{"formula": "EuIn2As2", "sg": "P6_3/mmc", "xc": "B3LYP", "computed VBM–CBM gap [eV]": 0.00, "experiment": "EuIn2As2 (P63/mmc): band gap = 0.1 eV (doped, infrared interband onset)"}
{"formula": "Na2MoO4", "sg": "Fd-3m", "xc": "MS2", "volume per atom [Å3/atom]": 13.3, "experiment": "volume = 13.50 Å³/atom (298 K, diffraction)"}
{"formula": "tausonite (SrTiO3)", "xc": "BEEF-vdW", "G_iso [GPa]": 108, "E_iso [GPa]": 265, "orientation-averaged Poisson's ratio": 0.229, "C11 [GPa]": 301, "C12 [GPa]": 94.1, "C13 [GPa]": 94.1, "experiment": "shear modulus = 117 GPa (perovskite, isotropic aggregate), Young's modulus = 285 GPa, Poisson's ratio = 0.226 (perovskite, cubic, 298 K, Hill average of single-crystal constants, ultrasonic pulse), C11 = 317.6 GPa (cubic perovskite, single crystal, 295 K), C12 = 103 GPa (cubic perovskite, 298 K)"}
{"formula": "B1 LiCl", "xc": "r²SCAN", "G_iso [GPa]": 23.9, "E_iso [GPa]": 58.3, "orientation-averaged Poisson's ratio": 0.221, "C11 [GPa]": 60.8, "C12 [GPa]": 21.9, "C13 [GPa]": 21.9, "experiment": "shear modulus = 19.26 GPa (rock salt, 295 K, Hill average of single-crystal constants, ultrasonic pulse), Young's modulus = 47.97 GPa (NaCl structure, polycrystal, 298 K, Voigt-Reuss-Hill average of single-crystal constants, from single-crystal elastic constants), Poisson's ratio = 0.245 (298 K), C11 = 49.27 GPa (single crystal, 300 K), C12 = 22.6 GPa (rock salt, single crystal)"}
{"formula": "pyrite-type PtSb2", "sg": "Pa-3", "xc": "HSE06", "T_Debye [K]": 308, "experiment": "Debye temperature = 325 K (single crystal, 300 K, calorimetric, approximate, n-type, n = 2.26e18 cm-3 at 77 K, heat capacity)"}
{"formula": "Tl2Te", "sg": "C2/c", "xc": "r2SCAN+rVV10", "cell length a [Å]": 15.772, "length of lattice vector b [Å]": 9.006, "lattice parameter c [Å]": 31.335, "β [deg]": 100.61}
{"formula": "K2FeGe3Se8", "sg": "P21", "xc": "PBE0", "computed E_g (direct) [eV]": 3.03, "experiment": "band gap = 1.95 eV (monoclinic)"}
{"formula": "orthorhombic ZnSb", "xc": "AM05", "G_iso [GPa]": 31.4, "E_iso [GPa]": 78.8, "orientation-averaged Poisson's ratio": 0.254, "C11 [GPa]": 94.3, "C12 [GPa]": 32.5, "C13 [GPa]": 32.2, "experiment": "shear modulus = 30.6 GPa (polycrystal, 295 K, from ultrasonic speeds and density), Young's modulus = 80.6 GPa (single crystal, 300 K, Hill average of ultrasonic elastic constants), Poisson's ratio = 0.253 (single crystal, 300 K, Hill average of ultrasonic elastic constants)"}
{"formula": "monoclinic TlGaSe2", "sg": "C2/c", "xc": "PBE", "remark": "it relaxed far from the starting structure", "volume per atom [Å3/atom]": 30.0, "experiment": "volume = 28.00 Å³/atom (diffraction)"}
{"formula": "spinel ZnFe2O4", "xc": "revPBE", "ΔH_f [eV/atom]": -1.15, "experiment": "formation enthalpy = -1179.1 kJ/mol, or -1.7458 eV/atom (cubic, 298 K)"}
{"formula": "CsSmCdSe3", "sg": "Cmcm", "xc": "r2SCAN0", "remark": "4f levels left out", "computed VBM–CBM gap [eV]": 4.00, "experiment": "band gap = 2.47 eV (single crystal, (010) face)"}
{"formula": "Fe3Si", "sg": "Fm-3m", "xc": "optB88-vdW", "bulk modulus [GPa]": 220}
{"formula": "orthorhombic NdGaO3", "xc": "r2SCAN+D3", "remark": "the highest of several in any direction", "ν_LO(Γ) [1/cm]": 660}
{"formula": "NaBa2Cu3S5", "sg": "C2/m", "xc": "RPBE", "ΔH_f [eV/atom]": -0.95}
{"formula": "Cu2NiSn", "sg": "Fm-3m", "xc": "rVV10", "ΔH_f [eV/atom]": 0.08, "experiment": "Cu2NiSn (alloy, Fm-3m): formation enthalpy = -56.39 kJ/mol (298 K, tin solution drop calorimetry)"}
{"formula": "CdSnP2 chalcopyrite", "xc": "HSE06", "remark": "of the electrons alone, at long wavelengths", "refractive index": 3.12, "Δn": 0.0392, "experiment": "refractive index = 3.1 (chalcopyrite, at 1600 nm)"}
{"formula": "alpha-CuGaO2", "xc": "r2SCAN+rVV10", "computed VBM–CBM gap [eV]": 1.32, "experiment": "band gap = 2.55 eV (powder, optical absorption)"}
{"formula": "chalcocyanite (CuSO4)", "xc": "PBEsol", "remark": "in its own antiferromagnetic order", "net magnetization [Bohr magnetons per atom]": 0.00}
{"formula": "tetragonal CsO2", "sg": "I4/mmm", "xc": "PBE0", "spin magnetic moment of O [μB]": 0.31}
{"formula": "A15 Nb3Ge", "xc": "rVV10", "volume per atom [Å3/atom]": 17.6, "experiment": "volume = 17.25 Å³/atom (diffraction)"}
{"formula": "rock-salt ScN", "sg": "Fm-3m", "xc": "RPBE", "ΔH_f [eV/atom]": -1.72, "experiment": "formation enthalpy = -75 kcal/mol (298 K)"}
{"formula": "InVO4-III", "case": "geometry optimized with r2SCAN", "xc": "r2SCANh", "computed E_g (direct) [eV]": 4.46}
{"formula": "Yb2Ni12P7", "sg": "P-6", "xc": "revPBE+D3", "cell length a [Å]": 8.911, "lattice parameter c [Å]": 3.565, "experiment": "a = 9.051, c = 3.658 Å (diffraction)"}
{"formula": "rock-salt CoO", "sg": "Fm-3m", "xc": "PBE0", "static ε_r": 13.6, "experiment": "static permittivity = 12.9 (single crystal, 298 K, dielectric measurement)"}